Calculated properties

formula & space group & system & functional & remark & result & experiment \\
\hline
intermetallic Mo$_3$Rh & Immm, no. 71 & - & HSE06 & - & D(E) averaged from about 0.2 eV below to about 0.2 eV above E$_F$ 0.743 states/eV per atom; mean magnitude of the group velocity on the Fermi surface 4.459 10⁵ m/s & - \\
LaTeF & P-6m2, no. 187 & - & PET-MAD-S 1.6 (machine-learned potential) & - & elastic Debye temperature θ$_D$ 275.1 K & - \\
AlSBr & Pmn2$_1$, no. 31 & lattice fixed to that of GaSBr & rVV10 & - & lowest q = 0 optical phonon frequency ν$_{opt}$ (minus sign if imaginary) 47.09 cm-1 & - \\
HfSc2Au & P4/mmm & - & r2SCAN+SOC & - & V/N 21.2 A^3/atom & - \\
magnesium metastannate (MgSnO$_3$) & P2$_1$/m, no. 11 & -0.8% axial strain in the [010] direction & HSE06 & - & calculated band gap 4.20 eV & MgSnO3 (phase not stated): optical gap = 3.38 eV (film, direct allowed, spray-deposited from 1:1 Mg:Sn solution, annealed at 500 C, Tauc plot) \\
copper silicide (CuSi) & Immm, no. 71 & 5 GPa & HSE06 & without LO-TO splitting & highest phonon wavenumber at q = 0 (without LO–TO splitting) 458 cm-1 & - \\
MgZnO2 & Cmmm & -1.5% biaxial strain in the (001) plane & HSE06 & - & calculated lowest direct bandgap 3.748 eV & MgZnO2 (alloy, P63mc): band gap = 4.5 eV (film) \\
potassium indium oxide (KInO$_2$) & P6$_3$/mmc, no. 194 & - & PBEsol & without LO-TO splitting & highest phonon wavenumber at q = 0 (without LO–TO splitting) 495 cm-1 & - \\
LaYMo2N6 & Pm & +1.2% uniaxial strain along [001] & HSE06 & - & calculated lowest direct bandgap 2.212 eV & - \\
hafnium niobium vanadium sulfide (Hf$_2$Nb$_3$V$_3$S$_{12}$) & P1, no. 1 & - & HSE06 & - & highest phonon frequency at q = 0 for the cell used in the calculation 434.8 cm-1; ΔH$_{mix}$ relative to HfNb$_3$S$_6$ (R-3) and HfV$_3$S$_6$ (R-3) 3.955 meV atom⁻¹ & - \\
BaSi4O9 & C2 & - & GW (G0W0 from PBEsol) & - & calculated band gap 6.71 eV & - \\
cadmium mercury zinc sulfide (Cd$_2$HgZnS$_4$) & R3m, no. 160 & +2% axial strain in the [1-100] direction & r2SCAN & without LO-TO splitting & highest phonon wavenumber at q = 0 (without LO–TO splitting) 321 cm-1 & - \\
intermetallic Ag$_2$ZnIn & I-4m2, no. 119 & - & r2SCAN & - & resistivity–mean free path product in the basal plane 10.66 10⁻¹⁶ Ω m²; ρ$_{0λ}$ along c 12.27 10⁻¹⁶ Ω m² & - \\
dimanganese phosphide (Mn$_2$P) & I4/mcm, no. 140 & - & PET-OMAD-S (machine-learned potential) & without LO-TO splitting & highest phonon wavenumber at q = 0 (without LO–TO splitting) 549 cm-1 & - \\
Ga$_2$AlP$_2$As & Cm, no. 8 & +1.6% axial strain in the [100] direction & GFN1-xTB (tight binding) & - & V/N 22.6 A^3/atom & - \\
Ca2CdNSb & P4/mmm & - & PET-MAD-S 1.6 (machine-learned potential) & - & VRH shear modulus G 43.92 GPa; E$_{VRH}$ 107.3 GPa; elastic stiffness constant C$_{11}$ 117.8 GPa; elastic stiffness constant C$_{12}$ 23.51 GPa; elastic stiffness constant C$_{13}$ 44.99 GPa; elastic stiffness constant C$_{33}$ 118.2 GPa & - \\
calcium yttrium selenide (CaYSe$_2$) & P4/mmm, no. 123 & - & LDA & - & calculated band gap 0.00 eV & - \\
sodium silver gallium telluride (NaAgGa$_2$Te$_4$) & I-4, no. 82 & - & PBEsol & - & bulk modulus K 36 GPa & - \\
Sn$_2$Si$_5$C & Cmm2, no. 35 & - & PBEsol & - & formation energy 0.34 eV atom⁻¹ & - \\
zinc blende boron monophosphide & - & -2.4% axial strain in the [001] direction & PBEsol & - & calculated lowest direct bandgap 3.101 eV & BP (F-43m): smallest direct gap = 4.25 eV (film, photo- and electroreflectance) \\
Pd4Se & P-421c & -2% biaxial strain in the (001) plane & r2SCAN & - & V/N 15.7 A^3/atom & - \\
ordered Mo$_{0.75}$W$_{0.25}$N & P-6m2, no. 187 & +1.6% axial strain along [11-20] at fixed cross-section & HSE06 & - & D(E) averaged from about 0.2 eV below to about 0.2 eV above E$_F$ 0.376 states/eV per atom; energy difference ΔE with respect to the unstrained lattice 5.230 meV atom⁻¹; uniaxial tensile stress (negative in compression) 10.20 GPa & - \\
intermetallic HfZr$_2$Zn$_3$ & P4/mmm, no. 123 & - & r2SCAN & - & unit-cell parameter a 3.305 angstrom; c 9.943 angstrom; density 8.517 g/cm3; avg. NN distance r$_{NN}$ 2.854 angstrom & - \\
thallium gallium aluminum antimonide (Tl$_2$Ga$_2$AlSb$_5$) & R3m, no. 160 & - & r2SCAN & without LO-TO splitting & highest phonon wavenumber at q = 0 (without LO–TO splitting) 309 cm-1 & - \\